DFT results

Task: estimate the DFT (r2SCAN) result for HfW₂TaC₄ in C2/m, no. 12.
Answer: volume 11.0 Å³/atom

Task: estimate the MS2 result for Pd₃Sn₇ in Im-3m, no. 229 (remark: doubtful: it includes the strain energy of another functional's geometry).
Answer: formation energy -0.35 eV/atom

Q: What does DFT-PBEsol give for SrCaPtCuAl₄ in C2, no. 5 (Amm2-ordered)?
A: The density of states within about 0.4 eV of the Fermi level is 0.435 states/eV per atom.

Task: estimate the PET-OMat-S (machine-learned potential) result for Sc₂OsCu in P4/mmm, no. 123.
Answer: lowest optical phonon at the zone centre (negative if imaginary) 118.2 cm⁻¹

Task: estimate the DFT-PBEsol result for CoPdAs in P4/nmm, no. 129.
Answer: volume 13.4 Å³/atom

Q: What does HSE06+BSE give for C3H3BrO2 in Cmc21 (at 4 GPa)?
A: The binding energy of the lowest direct exciton is 1.492 eV, the energy of the lowest bright exciton is 3.203 eV and the onset of strong absorption (10 per μm) is 3.065 eV.

Task: estimate the DFT-PBEsol result for Fe3Te4 in C2/m (remark: not the ground state).
Answer: density of states within about 0.2 eV of the Fermi level 0.806 states/eV per atom, spin polarisation near the Fermi level -11.80 % and largest spin moment on one atom 2.065 μB

Task: estimate the hybrid DFT (HSE06) result for Mg₂Al₂O₅ in P6₃/mmc, no. 194.
Answer: calculated band gap 5.41 eV

Task: estimate the OFR2 result for AgSnBi in F-43m (remark: doubtful: the k-mesh, or the interpolation on it, may be too coarse).
Answer: density of states within about 0.4 eV of the Fermi level 0.490 states/eV per atom

Task: estimate the PET-OMat-S (machine-learned potential) result for Ni₃Cu₅ in P4mm, no. 99.
Answer: formation energy 0.01 eV/atom

Task: estimate the MS-PBEl result for YHg₂Ga₂ in I4/mmm, no. 139.
Answer: density of states within about 0.2 eV of the Fermi level 0.205 states/eV per atom

Q: What does DFT (r2SCAN) give for Ir3CuAl4 in I4/mmm (I4/mmm order with 50% unlike pairs)?
A: The density is 11.62 g/cm³, the mean distance to the nearest neighbour is 2.575 Å, the lattice constant a is 4.184 Å and the lattice constant c is 24.43 Å.

Task: estimate the DFT-PBEsol result for Rh₆CoNiAl₈ in I4/mmm, no. 139 (+1.5% (001) biaxial strain).
Answer: density of states within about 0.4 eV of the Fermi level 0.382 states/eV per atom, energy relative to the unstrained cell 6.119 meV/atom and mean in-plane stress, positive in tension 5.137 GPa

Q: What does r²SCAN+rVV10 give for TaW₃S₇Te in P3m1, no. 156 (remark: doubtful: it includes the strain energy of another functional's geometry)?
A: The formation energy is -0.90 eV/atom.

Q: What does hybrid DFT (HSE06) give for cubic perovskite BaZrO₃ (-1% (110) biaxial strain)?
A: The calculated smallest direct gap is 4.926 eV.
Measurements on unstrained BaZrO3 (cubic perovskite, Pm-3m) find a smallest direct gap of 5.3 eV (Gamma-Gamma).

Q: What does r²SCAN+D3(BJ) give for Li₂MgHgF₆ in P4/mmm, no. 123?
A: The lattice constant a is 4.215 Å, the lattice constant c is 8.588 Å, the density is 3.840 g/cm³ and the mean distance to the nearest neighbour is 2.142 Å.

Task: estimate the DFT (LDA) result for Zn2HgS2Te in Imm2 (remark: doubtful: it includes the strain energy of another functional's geometry).
Answer: formation energy -0.53 eV/atom

Task: estimate the DFT-PBEsol result for MgHgBeS₃ in P3m1, no. 156.
Answer: bulk modulus 65 GPa

Task: estimate the HSEsol result for V₂ZrCo₃ in P4/mmm, no. 123.
Answer: calculated band gap 0.00 eV

Q: What does hybrid DFT (HSE06) give for AuBiOSe in P4/nmm, no. 129 (same cell size and shape as AgBiOSe)?
A: The mean distance to the nearest neighbour is 2.570 Å and the mean distance from the Au site to its 8 nearest neighbours is 2.811 Å.

Task: estimate the DFT (r2SCAN) result for UCuAs₂ in P4/nmm, no. 129 ((001) in-plane biaxial strain of +1.5%, no out-of-plane cell relaxation).
Answer: calculated band gap 0.00 eV

Q: What does DFT-PBEsol give for Ca₂MgNi₄Al₃ in P-4m2, no. 115 (+1.6% axial strain in the [001] direction)?
A: The energy relative to the unstrained cell is 0.908 meV/atom and the uniaxial stress, positive in tension is 0.770 GPa.

Task: estimate the PBE0 result for beta-Li3TaO4 in C2/c (at 10 GPa).
Answer: calculated band gap 6.81 eV
In experiments on Li3TaO4 (C2/c) at ambient pressure, the smallest direct gap is 4.85 eV (diffuse reflectance).

Task: estimate the PET-OMAD-S (machine-learned potential) result for Al₅P₂AsSb₂ in Cm, no. 8.
Answer: bulk modulus 65 GPa

Task: estimate the DFT-PBEsol result for Pb2Sn3O8 in C2/m (on the lattice of Ca2Sn3O8).
Answer: shear modulus (Hill average) 24.81 GPa, Young's modulus (Hill average) 70.73 GPa, Poisson's ratio (Hill average) 0.425, longitudinal speed of sound in a polycrystal 4.804 km/s and transverse speed of sound in a polycrystal 1.732 km/s

Task: estimate the DFT-PBEsol result for Ti₃Mo₂Al in P4/mmm, no. 123.
Answer: bulk modulus 153 GPa

Q: What does DFT-PBEsol give for Ba₂CoNiN₂ in Pmmm, no. 47?
A: The density of states within about 0.4 eV of the Fermi level is 0.585 states/eV per atom and the largest spin moment on one atom is 0.787 μB.

Task: estimate the GAM result for Cs₃SnSb₃ in Cm, no. 8 (remark: doubtful: it includes the strain energy of another functional's geometry).
Answer: formation energy -0.29 eV/atom

Task: estimate the DFT (r2SCAN) result for TiPdGe in P-62m, no. 189 (+2.4% axial strain in the [0001] direction).
Answer: volume 15.7 Å³/atom
Experiment gives unstrained TiPdGe (P-62m) a volume of 15.52 Å³/atom (293 K, diffraction).

Q: What does DFT (r2SCAN) give for Cu₃BiTe₄ in P-43m, no. 215?
A: The formation energy is -0.09 eV/atom.

Task: estimate the hybrid DFT (HSE06) result for 14H-SiC in P3m1.
Answer: lattice constant a 3.074 Å, lattice constant c 35.18 Å, density 3.238 g/cm³ and mean distance to the nearest neighbour 1.882 Å
In experiments on it, a = 3.08, c = 35.277 Å (diffraction). In experiments on SiC (4H, P63mc), the density is 3.2 g/cm³.

Q: What does DFT (r2SCAN) give for Re₂SSeTe₂ in P3m1, no. 156 (remark: doubtful: it includes the strain energy of another functional's geometry)?
A: The formation energy is 0.01 eV/atom.